LiNbO$_3$ (P6$_3$)
functional: PBE
average volume per atom: 10.3 Å³ per atom
experimental value: LiNbO3 (R3c): volume = 10.62 Å³/atom (300 K, diffraction)

Cd$_2$SSe (P$\bar{4}$m2), (001) plane strained biaxially by -1.6%
functional: PBEsol
polycrystalline longitudinal elastic wave velocity v$_l$: 3.877 km/s
speed of sound (shear waves, polycrystal): 1.721 km/s
Debye temperature from elastic wave velocities: 194.6 K